Relaxed structures from a DFT study of interstitial Mo in Te (P3121)

They can include metastable forms and reference structures, such as a clean host or a free molecule. Learned potentials proposed many of the starting structures, and made any amorphous part.

A periodic cell (MoTe54, net moment 2 μB), relaxed in HSE06:
55
Lattice="-13.4167 0 0 -6.7084 -11.6192 0 -6.7084 3.8731 11.8911" pbc="T T T"
Te -14.031 -8.899 0.019
Te -11.767 -4.967 0.009
Te -2.944 -4.771 0.05
Te -5.5 -3.86 1.837
Te -12.243 -7.795 1.928
Te -7.831 -7.753 1.949
Te -7.79 0.021 1.904
Te -16.678 -7.693 1.961
Te -9.98 -3.902 1.953
Te -14.475 -3.814 1.953
Te -12.217 0.047 1.955
Te -3.417 -0.014 1.963
Te -7.221 -2.745 3.731
Te -9.558 -6.754 3.907
Te -18.389 -6.702 3.908
Te -13.92 -6.687 3.879
Te -16.173 -2.902 3.937
Te -11.679 -2.891 3.92
Te -5.122 0.922 3.933
Te -13.97 1.017 3.896
Te -9.477 1.032 3.86
Te -18.457 -8.754 5.908
Te -9.6 -8.815 5.895
Te -13.971 -8.691 5.886
Te -16.028 -4.974 5.885
Te -11.691 -4.898 5.897
Te -7.238 -4.662 5.865
Te -13.991 -1.029 5.897
Te -18.635 -1.278 5.967
Te -9.554 -1.05 6.037
Mo -7.575 -2.473 7.563
Te -18.754 -3.951 7.835
Te -21.279 -7.749 7.85
Te -16.76 -7.721 7.905
Te -12.241 -7.728 7.898
Te -14.381 -3.868 7.879
Te -16.889 -0.088 7.885
Te -12.303 0.032 7.888
Te -7.89 0.189 7.971
Te -9.877 -3.906 8.071
Te -18.514 -6.641 9.815
Te -16.181 -2.896 9.817
Te -14.065 1.021 9.813
Te -22.942 -6.764 9.861
Te -13.942 -6.698 9.861
Te -11.682 -2.748 9.917
Te -18.519 0.953 9.867
Te -9.684 1.153 9.994
Te -20.789 -2.632 10.156
Te -16.22 -4.931 11.847
Te -13.986 -1.037 11.795
Te -11.84 2.896 11.844
Te -25.128 -4.813 11.882
Te -16.274 2.803 11.856
Te -7.265 2.903 11.881

A periodic cell (MoTe54, charge -2, net moment 2 μB), relaxed in HSE06:
55
Lattice="-13.4167 0 0 -6.7084 -11.6192 0 -6.7084 3.8731 11.8911" pbc="T T T"
Te -11.775 -4.903 0.021
Te -7.292 -4.861 0.027
Te -4.934 -1.102 0.021
Te -14.084 -8.879 0.121
Te -16.371 -5.103 0.07
Mo -16.522 -10.016 1.681
Te -7.673 -7.751 1.957
Te -12.138 -7.747 2.046
Te -14.532 -3.869 1.972
Te -10.04 -3.822 1.979
Te -5.592 -3.819 2.036
Te -3.128 -0.042 1.952
Te -7.65 0.062 2.024
Te -12.061 0.055 2.104
Te -16.58 -7.428 2.432
Te -9.442 -6.702 3.895
Te -16.22 -2.878 3.949
Te -4.885 1.008 3.93
Te -11.727 -2.873 3.973
Te -7.321 -2.73 3.97
Te -13.903 1.067 3.972
Te -13.647 -6.653 4.058
Te -18.701 -6.63 4.083
Te -16.226 -10.185 4.305
Te -9.496 -8.721 5.911
Te -13.982 -0.936 5.95
Te -13.893 -8.784 5.985
Te -18.663 -8.637 6.046
Te -11.695 -4.988 5.967
Te -16.235 -4.877 5.974
Te -7.378 -4.799 5.996
Te -9.584 -1.104 6.018
Te -18.421 -0.974 5.988
Te -21.116 -7.673 7.87
Te -14.448 -3.872 7.942
Te -12.191 -7.775 8.025
Te -16.665 -7.738 7.974
Te -19.021 -3.839 8.002
Te -9.983 -3.83 7.985
Te -12.183 -0.01 7.979
Te -7.863 -0.029 7.959
Te -16.7 0.07 7.973
Te -22.871 -6.494 9.747
Te -14.172 -7.032 9.866
Te -18.401 -6.798 9.934
Te -16.164 -2.86 9.881
Te -9.716 0.78 9.892
Te -18.513 1.035 9.917
Te -13.917 1.05 9.908
Te -11.761 -3.1 10.013
Te -20.695 -2.882 9.995
Te -7.463 2.531 11.769
Te -25.328 -5.322 11.883
Te -16.184 -4.909 11.878
Te -16.18 3.183 11.868

A periodic cell (MoTe54, charge -3, net moment 3 μB), relaxed in HSE06:
55
Lattice="-13.4167 0 0 -6.7084 -11.6192 0 -6.7084 3.8731 11.8911" pbc="T T T"
Te -5.059 -8.673 0.048
Te -16.192 -4.957 0.007
Te -0.583 -0.965 0.021
Te -14.278 -9.134 0.136
Te -9.475 -8.676 0.062
Te -9.791 -3.829 1.699
Te -5.373 -3.833 1.878
Te -7.763 0.171 1.921
Te -12.368 -7.744 1.967
Te -7.785 -7.566 2.003
Te -14.403 -3.901 1.997
Te -12.262 0.138 2.015
Te -3.311 0.1 2.018
Te -16.727 -7.675 2.051
Te -7.105 -2.486 3.664
Te -9.617 -6.467 3.871
Te -16.162 -2.832 3.938
Te -11.906 -2.775 3.878
Te -9.526 0.926 3.923
Te -14.024 -6.822 3.987
Te -18.49 -6.582 3.958
Te -4.972 1.087 4
Te -14.033 1.173 3.966
Mo -9.397 -3.698 4.311
Te -7.631 -5.188 5.899
Te -11.578 -4.666 5.915
Te -9.538 -1.255 5.865
Te -14.014 -8.874 6.021
Te -18.505 -8.658 5.966
Te -16.225 -4.831 5.984
Te -18.577 -1.195 6.018
Te -14.106 -0.874 5.992
Te -23.147 -9.048 6.051
Te -19.229 -3.912 7.848
Te -12.21 -7.78 7.949
Te -12.242 0.087 7.885
Te -21.413 -7.928 7.958
Te -16.762 -7.633 7.955
Te -14.498 -3.751 7.971
Te -16.853 -0.188 8.01
Te -7.613 0.052 8.05
Te -9.789 -3.71 8.149
Te -13.964 1.133 9.83
Te -23.058 -6.879 9.916
Te -13.951 -6.71 9.889
Te -18.484 -6.582 9.886
Te -20.86 -2.947 9.889
Te -16.285 -2.779 9.912
Te -11.695 -2.746 9.947
Te -9.434 1 9.905
Te -18.62 0.801 9.955
Te -18.812 -1.441 11.836
Te -13.81 -0.974 11.833
Te -16.474 2.443 11.819
Te -11.736 2.964 11.886

A periodic cell (MoTe54, charge -1, net moment 3 μB), relaxed in HSE06:
55
Lattice="-13.4167 0 0 -6.7084 -11.6192 0 -6.7084 3.8731 11.8911" pbc="T T T"
Te -11.772 -4.923 0.025
Te -7.283 -4.878 0.035
Te -4.981 -1.077 0.047
Te -14.089 -8.87 0.127
Te -16.299 -5.07 0.114
Mo -16.61 -10.044 1.591
Te -12.163 -7.757 2.048
Te -7.696 -7.769 1.952
Te -14.495 -3.874 2.017
Te -10.036 -3.819 1.969
Te -5.595 -3.841 2.046
Te -3.201 -0.02 1.993
Te -12.216 0.06 2.045
Te -7.775 0.042 2.094
Te -16.584 -7.46 2.422
Te -9.444 -6.728 3.897
Te -16.203 -2.867 3.976
Te -11.715 -2.851 3.959
Te -7.321 -2.8 3.989
Te -4.912 1.01 3.963
Te -13.945 1.075 3.996
Te -18.673 -6.652 4.081
Te -13.649 -6.651 4.069
Te -16.149 -10.196 4.26
Te -22.908 -8.748 5.919
Te -18.634 -8.683 6.036
Te -13.827 -8.743 6.018
Te -16.23 -4.878 5.99
Te -11.67 -4.926 5.966
Te -7.348 -4.869 5.998
Te -18.427 -1.008 5.989
Te -9.563 -1.013 6.003
Te -13.963 -0.941 5.975
Te -21.103 -7.705 7.87
Te -14.451 -3.871 7.945
Te -16.697 -7.75 7.97
Te -12.159 -7.741 8.034
Te -19.014 -3.863 8.008
Te -9.947 -3.803 7.967
Te -16.698 0.03 7.97
Te -12.196 0.02 7.99
Te -7.813 -0.043 7.981
Te -22.853 -6.518 9.728
Te -14.185 -6.996 9.834
Te -18.425 -6.796 9.936
Te -16.167 -2.875 9.891
Te -9.624 0.825 9.941
Te -18.489 0.985 9.903
Te -13.921 1.046 9.923
Te -11.686 -2.993 9.998
Te -20.698 -2.89 9.991
Te -7.472 2.579 11.73
Te -11.92 -5.241 11.763
Te -16.221 3.156 11.806
Te -16.207 -4.924 11.885

A periodic cell (MoTe54, charge +1, net moment 5 μB), relaxed in HSE06:
55
Lattice="-13.4167 0 0 -6.7084 -11.6192 0 -6.7084 3.8731 11.8911" pbc="T T T"
Te -18.488 -8.788 0.039
Te -9.584 -8.791 0.044
Te -13.988 -8.721 0.034
Te -11.774 -4.889 0.004
Te -7.364 -4.938 0.012
Te -14.004 -1.036 0.011
Te -9.508 -1.002 0.025
Te -5.105 -1.018 0.022
Te -9.944 -3.925 1.91
Te -14.54 -3.831 1.878
Te -7.788 -7.783 1.997
Te -16.772 -7.714 2.002
Te -12.222 -7.685 1.972
Te -5.623 -3.898 1.983
Te -12.248 0.006 1.984
Te -7.779 0.052 2.007
Te -3.361 0.061 1.971
Te -16.307 -2.833 3.821
Te -9.484 -6.77 3.949
Te -11.559 -2.785 3.923
Te -13.986 1.017 3.916
Te -18.498 -6.757 3.97
Te -13.973 -6.674 3.966
Te -7.294 -2.859 3.955
Te -9.497 1.073 3.958
Te -5.054 1.058 3.952
Mo -13.975 -3.824 5.029
Te -22.946 -8.798 5.977
Te -18.511 -8.814 5.982
Te -14.002 -8.727 6
Te -20.736 -4.883 5.988
Te -11.551 -4.903 6.023
Te -14.019 -1.028 5.975
Te -5.078 -0.995 5.961
Te -9.483 -0.943 5.996
Te -16.343 -4.955 6.058
Te -16.745 0.003 7.95
Te -16.786 -7.772 7.972
Te -21.21 -7.735 7.954
Te -12.245 -7.71 7.96
Te -14.579 -3.922 8.034
Te -19.008 -3.817 7.966
Te -12.242 0.004 7.999
Te -7.758 0.09 7.954
Te -9.946 -3.745 8.058
Te -22.91 -6.707 9.916
Te -18.5 -6.721 9.912
Te -13.987 -6.724 9.91
Te -20.708 -2.79 9.919
Te -11.781 -2.833 9.936
Te -13.993 1.012 9.911
Te -18.436 1.06 9.892
Te -9.538 1.058 9.885
Te -16.315 -2.824 9.993
Te -9.593 -1.042 11.837

A periodic cell (MoTe54, charge +1, net moment 3 μB), relaxed in HSE06:
55
Lattice="-13.4167 0 0 -6.7084 -11.6192 0 -6.7084 3.8731 11.8911" pbc="T T T"
Te -13.999 -8.859 0.006
Te -11.722 -4.934 0.032
Te -2.924 -4.795 0.059
Te -5.495 -3.882 1.846
Te -7.782 0.008 1.897
Te -12.246 0.053 1.948
Te -12.216 -7.808 1.954
Te -7.817 -7.755 1.952
Te -16.699 -7.705 1.956
Te -9.95 -3.864 1.964
Te -14.482 -3.808 1.962
Te -3.372 -0.018 1.977
Te -7.206 -2.779 3.747
Te -9.547 -6.764 3.905
Te -18.393 -6.722 3.915
Te -13.91 -6.683 3.889
Te -16.193 -2.891 3.938
Te -11.685 -2.847 3.907
Te -5.116 0.933 3.921
Te -13.987 1.02 3.901
Te -9.467 1.069 3.851
Te -7.224 -4.722 5.85
Te -18.454 -8.778 5.905
Te -9.591 -8.81 5.904
Te -13.956 -8.685 5.896
Te -16.081 -4.955 5.901
Te -11.735 -4.881 5.867
Te -14.014 -1.037 5.898
Te -9.572 -0.971 5.945
Te -5.207 -1.229 5.959
Mo -7.557 -2.508 7.509
Te -21.267 -7.757 7.858
Te -16.735 -7.752 7.895
Te -12.235 -7.715 7.907
Te -18.796 -3.987 7.91
Te -14.416 -3.86 7.891
Te -16.881 -0.082 7.896
Te -12.319 0.023 7.88
Te -9.996 -3.838 7.991
Te -7.915 0.208 7.965
Te -18.478 -6.737 9.836
Te -16.185 -2.887 9.842
Te -14.06 1.008 9.813
Te -22.929 -6.751 9.852
Te -13.954 -6.687 9.858
Te -11.727 -2.735 9.935
Te -18.515 0.953 9.878
Te -9.697 1.142 9.997
Te -20.708 -2.641 10.167
Te -13.992 -1.057 11.795
Te -16.268 2.828 11.842
Te -16.218 -4.934 11.859
Te -11.737 -4.824 11.877
Te -11.79 2.826 11.858
Te -7.277 2.908 11.875

A periodic cell (MoTe54, charge +3, net moment 1 μB), relaxed in DD-RSH-CAM:
55
Lattice="-13.4167 0 0 -6.7084 -11.6192 0 -6.7084 3.8731 11.8911" pbc="T T T"
Te -9.571 -8.849 0.003
Te -11.784 -4.961 0.04
Te -16.13 -4.85 0.013
Te -5.048 -1.044 0.07
Te -9.521 -1.187 0.246
Mo -16.361 -10.08 0.36
Te -12.091 0.06 1.931
Te -12.313 -7.773 2.044
Te -7.877 -7.762 2.004
Te -16.794 -7.742 1.98
Te -5.449 -3.923 1.966
Te -14.396 -3.804 2.013
Te -3.234 0.022 2.02
Te -10.002 -4.094 2.056
Te -7.874 0.109 2.128
Te -7.18 -2.953 3.921
Te -16.186 -2.779 3.941
Te -13.948 1.147 3.92
Te -9.657 -6.809 3.953
Te -14.043 -6.732 3.959
Te -11.684 -2.928 3.979
Te -4.945 1.027 4.013
Te -18.706 -6.634 4.14
Te -9.697 1.038 4.101
Te -14.117 -8.865 5.927
Te -20.61 -5.026 5.916
Te -11.841 -4.994 5.947
Te -13.969 -0.982 5.89
Te -22.895 -8.902 5.985
Te -16.24 -4.873 5.968
Te -18.412 -1.06 6.004
Te -9.551 -1.116 6.041
Te -18.628 -8.781 6.062
Te -12.329 -7.808 7.849
Te -21.091 -7.755 7.907
Te -14.505 -3.815 7.919
Te -10.016 -3.801 7.906
Te -12.221 0.063 7.917
Te -16.698 -7.744 7.95
Te -18.863 -3.865 7.955
Te -16.644 -0.016 7.977
Te -7.735 0.022 7.977
Te -23.217 -6.559 9.616
Te -20.74 -2.765 9.782
Te -11.73 -2.594 9.807
Te -18.426 -6.761 9.915
Te -13.978 -6.69 9.858
Te -16.263 -2.842 9.892
Te -18.386 1.045 9.937
Te -13.948 1.053 9.908
Te -9.465 1.103 9.93
Te -20.664 -4.959 11.749
Te -11.899 -4.692 11.835
Te -13.942 -1.08 11.866
Te -20.638 2.874 11.854

A periodic cell (MoTe54, charge +2, net moment 2 μB), relaxed in DD-RSH-CAM:
55
Lattice="-13.4167 0 0 -6.7084 -11.6192 0 -6.7084 3.8731 11.8911" pbc="T T T"
Te -9.58 -8.813 0.03
Te -7.338 -4.961 0.012
Te -11.73 -4.915 0.005
Te -9.451 -1.096 0.014
Te -0.656 -1.087 0.017
Te -5.118 -1.07 0.086
Te -16.624 -7.683 1.711
Te -12.09 -7.853 1.878
Te -7.568 -0.045 1.877
Te -7.803 -7.768 1.994
Te -14.481 -3.895 1.979
Te -9.962 -3.858 1.999
Te -5.542 -3.842 1.976
Te -3.257 -0.069 2.035
Te -12.321 -0.035 1.976
Te -18.411 -6.719 3.791
Te -9.594 0.854 3.802
Te -13.816 -6.746 3.88
Te -9.533 -6.732 3.948
Te -11.736 -2.834 3.949
Te -7.272 -2.841 3.949
Te -16.221 -2.962 3.972
Te -5.006 0.949 3.961
Te -14.016 0.97 3.972
Mo -16.191 -8.133 4.417
Te -13.904 -8.824 5.902
Te -22.979 -8.821 5.964
Te -16.266 -5.058 5.997
Te -11.722 -4.854 5.997
Te -7.337 -4.913 5.957
Te -18.491 -1.111 5.987
Te -14.046 -1.142 5.977
Te -9.51 -1.072 6.011
Te -18.302 -8.702 6.066
Te -21.227 -7.737 7.928
Te -18.97 -3.882 7.926
Te -9.95 -3.81 7.943
Te -16.694 -0.024 7.944
Te -7.752 0.048 7.922
Te -12.208 -7.647 8.031
Te -14.49 -3.893 7.951
Te -12.283 -0.118 7.962
Te -16.684 -7.631 8.135
Te -22.939 -6.753 9.892
Te -13.989 -6.654 9.947
Te -11.816 -2.876 9.878
Te -20.674 -2.819 9.875
Te -16.245 -2.837 9.891
Te -18.43 1.031 9.909
Te -14.003 0.971 9.899
Te -9.535 1.109 9.856
Te -18.526 -6.649 10.007
Te -11.878 -5.05 11.82
Te -9.554 -0.971 11.838
Te -20.644 -4.971 11.863

A periodic cell (MoTe54, charge +1, net moment 1 μB), relaxed in DD-RSH-CAM:
55
Lattice="-13.4167 0 0 -6.7084 -11.6192 0 -6.7084 3.8731 11.8911" pbc="T T T"
Te -14.003 -8.854 0.006
Te -11.78 -4.963 0.024
Te -2.912 -4.821 0.034
Te -5.42 -3.899 1.812
Te -12.183 -7.763 1.949
Te -7.798 -7.787 1.948
Te -7.716 0.03 1.903
Te -16.641 -7.746 1.954
Te -9.947 -3.897 1.954
Te -14.438 -3.817 1.967
Te -12.218 0.036 1.958
Te -3.385 -0.017 1.984
Te -7.196 -2.751 3.689
Te -9.562 -6.785 3.894
Te -18.384 -6.724 3.9
Te -13.894 -6.62 3.909
Te -16.188 -2.899 3.927
Te -11.657 -2.835 3.924
Te -13.992 1.021 3.908
Te -5.131 0.976 3.929
Te -9.44 1.076 3.881
Te -7.279 -4.701 5.8
Te -9.602 -8.861 5.915
Te -18.472 -8.794 5.908
Te -13.939 -8.676 5.911
Te -16.103 -5.006 5.898
Te -11.666 -4.875 5.922
Te -14.021 -1.077 5.904
Te -5.232 -1.282 5.956
Te -9.616 -0.959 6.03
Mo -7.658 -2.447 7.417
Te -18.849 -3.943 7.822
Te -21.233 -7.788 7.867
Te -16.733 -7.729 7.906
Te -12.188 -7.704 7.927
Te -14.42 -3.868 7.897
Te -16.882 -0.084 7.905
Te -12.315 0.023 7.905
Te -7.882 0.233 7.975
Te -9.909 -3.936 8.08
Te -18.511 -6.649 9.824
Te -16.219 -2.873 9.835
Te -14.098 1.029 9.826
Te -22.917 -6.774 9.882
Te -13.955 -6.665 9.869
Te -11.757 -2.715 9.938
Te -18.522 1.006 9.883
Te -9.7 1.184 9.997
Te -20.786 -2.583 10.066
Te -13.976 -1.094 11.784
Te -16.245 -4.966 11.855
Te -11.743 -4.856 11.87
Te -16.259 2.773 11.872
Te -11.836 2.858 11.855
Te -7.291 2.88 11.887

A periodic cell (MoTe54), relaxed in DD-RSH-CAM:
55
Lattice="-13.4167 0 0 -6.7084 -11.6192 0 -6.7084 3.8731 11.8911" pbc="T T T"
Te -14.054 -8.817 0.013
Te -11.682 -4.932 0.051
Te -5.432 -3.925 1.808
Te -16.663 -7.679 1.938
Te -14.423 -3.85 1.936
Te -12.22 0.03 1.948
Te -7.733 0.087 1.917
Te -7.795 -7.779 1.964
Te -12.22 -7.744 1.958
Te -9.886 -3.864 1.988
Te -3.407 -0.032 1.995
Te -7.198 -2.765 3.674
Te -9.578 -6.795 3.894
Te -18.404 -6.661 3.89
Te -13.922 -6.601 3.917
Te -16.172 -2.913 3.901
Te -11.691 -2.853 3.901
Te -13.987 1.018 3.9
Te -9.454 1.116 3.866
Te -5.136 0.911 3.968
Te -7.26 -4.643 5.802
Te -9.609 -8.863 5.906
Te -18.477 -8.754 5.904
Te -13.968 -8.667 5.912
Te -16.122 -4.967 5.913
Te -11.656 -4.86 5.949
Te -14.022 -1.088 5.887
Te -18.686 -1.381 6.001
Te -9.599 -1.039 5.956
Mo -7.727 -2.497 7.452
Te -21.231 -7.776 7.854
Te -16.761 -7.71 7.918
Te -12.21 -7.711 7.925
Te -14.376 -3.856 7.905
Te -16.886 -0.106 7.886
Te -12.301 0.005 7.883
Te -7.939 0.17 7.942
Te -18.869 -3.895 8.025
Te -9.87 -3.933 8.074
Te -14.097 1.009 9.813
Te -22.917 -6.751 9.863
Te -18.534 -6.667 9.857
Te -13.959 -6.669 9.877
Te -16.146 -2.845 9.854
Te -11.785 -2.723 9.895
Te -18.501 0.996 9.875
Te -20.55 -2.562 10.034
Te -9.707 1.148 9.963
Te -14.013 -1.101 11.758
Te -16.237 -4.952 11.867
Te -11.748 -4.837 11.863
Te -9.611 -1.01 11.854
Te -16.245 2.815 11.875
Te -11.847 2.82 11.88
Te -7.3 2.864 11.882

A periodic cell (MoTe54, charge -1, net moment 1 μB), relaxed in DD-RSH-CAM with forces of up to 0.11 eV/Å left:
55
Lattice="-13.4167 0 0 -6.7084 -11.6192 0 -6.7084 3.8731 11.8911" pbc="T T T"
Te -9.52 -8.804 0.012
Te -11.824 -4.941 0.032
Te -7.307 -4.899 0.018
Te -18.551 -9.117 0.1
Te -14.125 -9.002 0.123
Te -9.488 -0.688 0.059
Mo -16.354 -10.002 1.725
Te -3.126 -0.048 1.941
Te -7.736 -7.724 2
Te -14.48 -3.822 1.973
Te -10.047 -3.847 1.988
Te -5.569 -3.823 2.013
Te -7.499 0.018 2.034
Te -12.256 -7.755 2.058
Te -12.011 0.094 2.124
Te -16.622 -7.421 2.221
Te -9.519 -6.698 3.932
Te -16.207 -2.812 3.95
Te -7.328 -2.74 3.949
Te -4.936 1.011 3.92
Te -13.916 -6.687 4.008
Te -11.755 -2.831 3.969
Te -13.91 1.106 3.994
Te -18.595 -6.561 4.105
Te -9.557 1.359 4.316
Te -22.94 -8.803 5.91
Te -13.971 -8.842 6.021
Te -18.601 -8.638 6.044
Te -11.81 -4.983 5.971
Te -7.38 -4.88 5.966
Te -16.209 -4.845 5.99
Te -9.612 -1.2 6.038
Te -18.463 -1.05 5.977
Te -13.97 -0.958 5.966
Te -21.081 -7.739 7.857
Te -7.798 -0.061 7.931
Te -12.154 -7.793 8.023
Te -16.582 -7.689 7.982
Te -19.034 -3.86 7.979
Te -10.004 -3.898 7.954
Te -14.413 -3.82 7.98
Te -16.727 0.021 7.967
Te -12.172 0.03 7.98
Te -22.846 -6.558 9.754
Te -14.058 -6.923 9.922
Te -18.381 -6.769 9.921
Te -20.766 -2.892 9.943
Te -16.199 -2.832 9.907
Te -9.627 0.938 9.86
Te -18.536 1.027 9.925
Te -13.952 1.067 9.898
Te -11.74 -3.03 9.993
Te -7.414 2.595 11.835
Te -9.618 -1.101 11.861
Te -11.613 2.731 11.863

A periodic cell (MoTe54, charge -2), relaxed in DD-RSH-CAM:
55
Lattice="-13.4167 0 0 -6.7084 -11.6192 0 -6.7084 3.8731 11.8911" pbc="T T T"
Te -11.825 -4.922 0.029
Te -7.327 -4.863 0.003
Te -18.543 -9.171 0.083
Te -9.51 -0.622 0.09
Te -14.126 -9.083 0.159
Mo -16.325 -9.98 1.768
Te -3.039 -0.075 1.914
Te -7.723 -7.744 1.989
Te -14.492 -3.808 1.952
Te -10.041 -3.819 1.984
Te -5.588 -3.82 2.009
Te -12.232 -7.75 2.057
Te -7.431 0.063 2.148
Te -11.933 0.158 2.147
Te -16.636 -7.439 2.202
Te -9.512 -6.731 3.931
Te -16.21 -2.813 3.941
Te -11.759 -2.782 3.943
Te -4.902 1.026 3.92
Te -13.903 -6.683 3.992
Te -7.324 -2.75 3.966
Te -13.958 1.108 3.959
Te -18.592 -6.586 4.105
Te -9.501 1.383 4.33
Te -9.566 -8.848 5.863
Te -13.945 -8.832 6.007
Te -18.621 -8.663 6.038
Te -11.817 -4.953 5.963
Te -7.405 -4.916 5.98
Te -16.217 -4.847 5.979
Te -9.632 -1.185 6.042
Te -18.468 -1.034 5.987
Te -13.993 -0.937 5.955
Te -21.043 -7.761 7.862
Te -10.027 -3.882 7.944
Te -7.821 -0.054 7.942
Te -12.101 -7.783 8.036
Te -16.505 -7.7 7.995
Te -19.048 -3.865 7.988
Te -14.405 -3.819 7.973
Te -16.722 0.04 7.976
Te -12.197 0.075 7.989
Te -22.829 -6.581 9.757
Te -14.063 -6.96 9.916
Te -18.339 -6.797 9.908
Te -16.203 -2.841 9.894
Te -9.69 0.933 9.862
Te -18.568 1.039 9.931
Te -13.998 1.13 9.888
Te -11.794 -3.046 9.967
Te -20.778 -2.93 9.968
Te -9.681 -1.116 11.827
Te -16.227 -4.955 11.885
Te -20.861 2.54 11.865
Te -11.618 2.735 11.863

A periodic cell (MoTe54, charge -3, net moment 1 μB), relaxed in DD-RSH-CAM:
55
Lattice="-13.4167 0 0 -6.7084 -11.6192 0 -6.7084 3.8731 11.8911" pbc="T T T"
Te -9.49 -8.706 0.034
Te -5.035 -8.657 0.039
Te -16.229 -4.937 0.007
Te -0.615 -0.999 0.029
Te -14.356 -9.223 0.07
Te -9.769 -3.965 1.725
Te -7.683 -7.616 1.931
Te -5.326 -3.771 1.933
Te -7.704 0.172 1.905
Te -12.327 -7.737 1.95
Te -14.394 -3.898 2.002
Te -12.2 0.059 2.04
Te -3.266 0.12 2.022
Te -16.632 -7.676 2.059
Te -7.147 -2.413 3.695
Te -9.538 -6.552 3.834
Te -18.449 -6.571 3.946
Te -16.178 -2.8 3.942
Te -9.546 0.907 3.895
Te -14.062 -6.877 3.963
Te -11.996 -2.881 3.957
Te -13.976 1.147 3.974
Te -4.958 1.155 3.985
Mo -9.398 -3.708 4.348
Te -7.569 -5.194 5.838
Te -9.613 -1.336 5.816
Te -11.62 -4.817 5.868
Te -18.501 -8.682 5.965
Te -16.244 -4.854 5.985
Te -5.197 -1.138 6.007
Te -14.123 -0.885 6.024
Te -23.131 -9.005 6.08
Te -14.046 -8.962 6.066
Te -19.277 -3.809 7.782
Te -12.137 0.094 7.889
Te -21.393 -7.867 7.994
Te -12.199 -7.712 7.985
Te -16.73 -7.618 7.957
Te -14.49 -3.745 7.973
Te -16.778 -0.103 8.015
Te -9.85 -3.605 8.106
Te -7.549 0.168 8.106
Te -13.93 1.132 9.835
Te -23.109 -6.885 9.949
Te -13.977 -6.695 9.917
Te -18.495 -6.555 9.883
Te -20.94 -2.839 9.864
Te -16.318 -2.753 9.89
Te -18.633 0.877 9.947
Te -9.502 1.077 9.887
Te -11.738 -2.684 9.966
Te -16.496 2.254 11.812
Te -18.874 -1.526 11.873
Te -13.799 -0.962 11.868
Te -11.763 2.963 11.875

A periodic cell (MoTe54, charge +4), relaxed in DD-RSH-CAM:
55
Lattice="-13.4167 0 0 -6.7084 -11.6192 0 -6.7084 3.8731 11.8911" pbc="T T T"
Te -9.573 -8.848 0.003
Te -16.122 -4.863 0.028
Te -11.792 -4.948 0.047
Te -5.085 -1.048 0.067
Mo -16.326 -10.089 0.259
Te -9.557 -1.143 0.253
Te -12.051 0.07 1.93
Te -16.776 -7.879 1.997
Te -12.343 -7.784 2.006
Te -7.879 -7.763 2.011
Te -5.456 -3.922 1.97
Te -14.396 -3.794 2.022
Te -3.277 0.018 2.014
Te -10.006 -4.085 2.054
Te -7.857 0.162 2.12
Te -9.661 -6.783 3.932
Te -14.049 -6.722 3.947
Te -7.185 -2.938 3.922
Te -11.675 -2.908 3.996
Te -16.2 -2.778 3.952
Te -4.974 1.029 4.019
Te -13.989 1.153 3.981
Te -9.692 1.09 4.089
Te -18.75 -6.599 4.188
Te -22.896 -8.912 5.947
Te -14.099 -8.862 5.9
Te -20.607 -5.032 5.908
Te -11.834 -4.996 5.942
Te -13.975 -0.991 5.914
Te -18.62 -8.781 6.05
Te -16.234 -4.872 5.983
Te -18.423 -1.062 6.021
Te -9.569 -1.087 6.063
Te -21.059 -7.804 7.849
Te -12.312 -7.79 7.832
Te -16.692 -7.755 7.945
Te -14.494 -3.817 7.933
Te -9.995 -3.817 7.92
Te -12.229 0.06 7.923
Te -18.855 -3.865 7.952
Te -16.642 -0.012 7.971
Te -7.737 0.045 7.983
Te -23.222 -6.526 9.6
Te -20.745 -2.762 9.782
Te -11.727 -2.63 9.848
Te -18.43 -6.774 9.902
Te -13.947 -6.689 9.88
Te -16.266 -2.832 9.893
Te -13.961 1.064 9.918
Te -9.466 1.102 9.945
Te -18.38 1.081 9.961
Te -20.653 -5 11.712
Te -11.881 -4.762 11.83
Te -13.932 -1.099 11.861
Te -20.593 2.866 11.87

A periodic cell (MoTe54, charge +4), relaxed in DD-RSH-CAM:
55
Lattice="-13.4167 0 0 -6.7084 -11.6192 0 -6.7084 3.8731 11.8911" pbc="T T T"
Te -9.577 -8.844 -0.001
Te -11.799 -4.965 0.049
Te -16.129 -4.879 0.028
Te -5.098 -1.056 0.065
Mo -16.335 -10.073 0.329
Te -9.525 -1.171 0.259
Te -12.068 0.049 1.928
Te -16.799 -7.79 1.98
Te -12.321 -7.771 2.019
Te -7.874 -7.763 2.008
Te -10.015 -4.087 2.047
Te -5.451 -3.933 1.972
Te -14.397 -3.804 2.018
Te -3.294 0.019 2.007
Te -7.848 0.131 2.134
Te -9.654 -6.783 3.937
Te -14.054 -6.725 3.935
Te -7.183 -2.936 3.915
Te -11.679 -2.914 3.996
Te -16.199 -2.788 3.956
Te -4.973 1.042 4.03
Te -13.972 1.14 3.958
Te -9.7 1.056 4.089
Te -18.753 -6.592 4.181
Te -14.111 -8.854 5.915
Te -20.611 -5.021 5.909
Te -11.845 -5.001 5.947
Te -13.973 -0.992 5.914
Te -22.88 -8.891 5.954
Te -16.23 -4.879 5.98
Te -18.42 -1.064 6.009
Te -9.547 -1.095 6.046
Te -18.642 -8.777 6.065
Te -12.318 -7.798 7.839
Te -21.04 -7.768 7.881
Te -16.702 -7.756 7.948
Te -14.485 -3.827 7.926
Te -10.016 -3.812 7.908
Te -12.209 0.06 7.92
Te -18.839 -3.86 7.955
Te -16.655 -0.004 7.961
Te -7.731 0.037 7.981
Te -23.182 -6.551 9.587
Te -20.731 -2.757 9.768
Te -11.72 -2.61 9.825
Te -18.439 -6.764 9.906
Te -13.97 -6.698 9.863
Te -16.262 -2.846 9.889
Te -13.939 1.045 9.912
Te -9.471 1.086 9.948
Te -18.392 1.066 9.973
Te -20.639 -4.955 11.716
Te -11.898 -4.716 11.829
Te -13.937 -1.104 11.867
Te -20.62 2.857 11.862
